Computed values

Q: What does r2SCAN give for SnGaBO4 in Pnma?
A: The theoretical density is 5.149 g/cm³, the mean nearest-neighbor separation is 1.650 Å, the lattice parameter along the a axis is 7.324 Å, the lattice parameter b is 5.857 Å, the c is 7.917 Å and the ⟨dNN⟩ (Sn site, 4-fold coordination) is 2.244 Å.
In the lab, it shows a = 7.276 Å (X-ray powder Rietveld refinement, on the paper's own axes).

Q: What does HSE06 give for Ga2AlP2As in I4/mmm (remark: doubtful: it includes the strain energy of another functional's geometry)?
A: The enthalpy of formation is -0.10 eV atom⁻¹.